Calculated properties

Formula & Space group & System & Functional & Remark & Result & expt. \\
\hline
tetragonal Cd2ZnTe3 & I-4m2, tetragonal & - & HSE06@PBE & - & calculated band gap 1.61 eV & - \\
tetragonal Ir2RhPt & P4mm, tetragonal & - & r²SCAN & without LO-TO splitting & highest zone-center phonon frequency 216 cm-1 & - \\
cubic LiGa2 & Fm-3m, cubic & fixed AuGa2 cell & PET-MAD-S 1.6 (machine-learned potential) & - & elastic constant C11 22.23 GPa; elastic constant C12 23.99 GPa; elastic constant C44 -5.66 GPa & - \\
rock-salt TiN & Fm-3m, cubic & uniaxially strained by +1.6% along [111] & r²SCAN & - & volume 9.6 Å³/atom & unstrained TiN (Fm-3m): volume = 9.51 Å³/atom (diffraction) \\
tetragonal PdS & P42/mmc, tetragonal & - & GGA-PBEsol & - & shear modulus (Hill average) 20.17 GPa; Young's modulus (Hill average) 57.18 GPa; elastic constant C11 156.1 GPa; elastic constant C12 56.42 GPa; elastic constant C13 113.1 GPa; elastic constant C33 248.2 GPa & - \\
zinc-blende BeSe & F-43m & -1.5% uniaxial strain along [111] & GGA-PBEsol & without LO-TO splitting & highest zone-center phonon frequency 523 cm-1 & BeSe (F-43m): highest zone-centre phonon = 501 cm⁻¹ (film, Raman scattering) \\
MoSb & P-6m2 & - & GGA-PBE & - & density of states within about 0.2 eV of the Fermi level 0.529 states/eV per atom; mean Fermi velocity 4.868 10⁵ m/s & - \\
cubic Ca3MgS4 & Pm-3m, cubic & - & GGA-PBE & - & hole mass (harmonic mean over directions) 0.474 m_e; energy of mixing from CaS and MgS in the Fm-3m structure 50.27 meV/atom & - \\